Computed values

At the rigid-ion Morse (force field) level, SnGe3O8 (R-3) shows a mean atomic volume of 9.5 A^3/atom.
According to PBE0+SOC, Cd2Zn3S4Se (I-4m2, No. 119) has a theoretical bandgap energy of 2.86 eV.
According to mBJ, CsMg4As3 (P4/mmm, No. 123) has a directional harmonic mean hole mass ⟨1/mh*⟩⁻¹ of 1.242 mₑ.
According to HSE06 hybrid DFT, BaMgBiH (P4/nmm, No. 129) has an enthalpy of formation of -0.75 eV per atom.
At the HLE17 level, Rb2Cs2HgP2 (R-3m) shows a directional harmonic mean hole mass ⟨1/mh*⟩⁻¹ of 3.081 mₑ.
At the r2SCAN meta-GGA level, CdHgTe2 (P-4m2, No. 115) (1 + 1 superlattice) (remark: doubtful) shows a c-axis lattice thermal conductivity at 300 K of 1.198 W/(m·K).
According to r2SCAN meta-GGA, In4GaAs4Sb (R3m) (on the lattice of In4GaP4Sb) has a mean NN distance of 2.542 Å and an avg. NN distance at the As site (4 neighbors) of 2.551 Å.
According to GFN1-xTB (tight binding), InAl3As4 (Pmm2, No. 25) has a frequency of the lowest Γ-point optical mode (negative values denote imaginary frequencies) of -40.82 1/cm.
According to r2SCAN meta-GGA, SbAlF6 (R-3, No. 148) (on the lattice of IrAlF6) (remark: without LO-TO splitting) has a maximum zone-center phonon frequency (no LO-TO splitting) of 614 1/cm.
At the r2SCAN meta-GGA level, In3NAsSb (P3m1) (+1% uniaxial strain along [1-100], other dimensions held) (remark: doubtful) shows a directionally averaged bare plasma frequency of 1.968 eV.
According to HSE06 hybrid DFT, AgTlSiSe4 (I-4, No. 82) has an average electron effective mass of 0.20 mₑ.
According to Stillinger-Weber (force field), Hg4SSe2Te (P3m1, No. 156) has a mean atomic volume of 28.6 A^3/atom.
At the r2SCAN meta-GGA level, InAl3 (C2/m) shows a near-Fermi-level density of states (DOS, window half-width ≈ 0.2 eV) of 0.405 states/eV per atom, an avg. Fermi velocity vF of 12.87 10⁵ m/s, a directionally averaged bare plasma frequency of 11.76 eV and a bulk resistivity × MFP, directional mean of 5.775 10⁻¹⁶ Ω m².
At the r2SCAN meta-GGA level, Rb2GeSeTe (P21/m, No. 11) shows a mean atomic volume of 40.6 A^3/atom.
At the HSE06+D3 level, H (P63/mmc, No. 194) (at 2 GPa) (remark: doubtful: two programs disagree under rVV10) shows an a-axis lattice constant of 2.804 Å, a c-axis length of 4.455 Å and a (V − V0)/V0 of -29.07 %.
According to DFT (PBEsol), BaAu (R-3m, No. 166) has a mean atomic volume of 39.1 A^3/atom. Experimentally, BaAu (Pnma) has a volume of 32.83 Å³/atom (diffraction).
At the MACE-MPA-0 (machine-learned potential) level, In2Ga3N3Sb2 (R3m, No. 160) shows an elastic constant C11 of 100.1 GPa, an elastic constant C12 of 45.47 GPa, an elastic constant C13 of 36.57 GPa, an elastic constant C33 of 82.22 GPa and an elastic constant C44 of -2.88 GPa.
According to r2SCAN meta-GGA, In2Al3N5 (R-3m) has a mean atomic volume of 10.0 A^3/atom.
According to PBEsol+SOC, VSb2 (I4/mcm, No. 140) has a near-Fermi-level density of states (DOS, window half-width ≈ 0.2 eV) of 0.877 states/eV per atom.
According to r2SCAN meta-GGA, Cd3BiClI2 (Pm, No. 6) has a mean atomic volume of 39.1 A^3/atom.
According to SevenNet-l3i5 (machine-learned potential), Ta2Mo4CrWN4 (I4mm, No. 107) (remark: doubtful: the cell and its end members may not have kept one structure) has a formation energy referenced to the P4mm phases of TaMo2CrN2 and TaMo2WN2 of -28.92 meV/atom.
At the HSE06+D3(BJ) level, In2IClBr4 (P1, No. 1) shows a mean atomic volume of 30.9 A^3/atom.
At the WC level, infinite-layer CaCuO2 shows a near-Fermi-level density of states (DOS, window half-width ≈ 0.2 eV) of 0.175 states/eV per atom and an avg. Fermi velocity vF of 6.725 10⁵ m/s.
At the DFT (PBEsol) level, Ag2Zn2AlGaS6 (P1, No. 1) (remark: doubtful) shows a directional harmonic mean hole mass ⟨1/mh*⟩⁻¹ of 1.102 mₑ.
At the DFT (PBEsol) level, ZrZn2Ge (P4/mmm, No. 123) shows a compression modulus of 114 GPa.
According to DFT-LDA, Pt3Se4Te2 (P3m1) has a near-Fermi-level density of states (DOS, window half-width ≈ 0.2 eV) of 0.345 states/eV per atom.
According to DFT (PBEsol), SrLa2Se4 (Fd-3m, No. 227) (remark: without LO-TO splitting) has a maximum zone-center phonon frequency (no LO-TO splitting) of 185 1/cm.
At the TM level, TlVOBr3Cl (P1, No. 1) (remark: doubtful: it includes the strain energy of another functional's geometry) shows an enthalpy of formation of -1.29 eV per atom.
According to PET-MAD-S 1.6 (machine-learned potential), CuNb2Sb3 (P-4m2, No. 115) (+1.5% uniaxial strain along [001], other dimensions held) has an energy relative to the unstrained structure of 2.640 meV/atom and an axial stress under uniaxial loading (tensile positive) of 2.781 GPa.
According to vdW-DF3-opt1, Zn4Se3Te (I-42m, No. 121) has a directional harmonic mean hole mass ⟨1/mh*⟩⁻¹ of 0.194 mₑ.
According to PET-OMat-S (machine-learned potential), kesterite Cu2CdGeS4 has an elastic constant C44 of 37.80 GPa, a Voigt-Reuss-Hill Poisson ratio ν_VRH of 0.321, a speed of sound (longitudinal, polycrystalline) of 4.814 km s⁻¹, a shear sound speed (polycrystalline) of 2.472 km s⁻¹ and a θD from the mean sound velocity of 301.9 K.
At the HSE06 hybrid DFT level, CaZrBi2 (C2/m, No. 12) shows a near-Fermi-level density of states (DOS, window half-width ≈ 0.4 eV) of 0.207 states/eV per atom.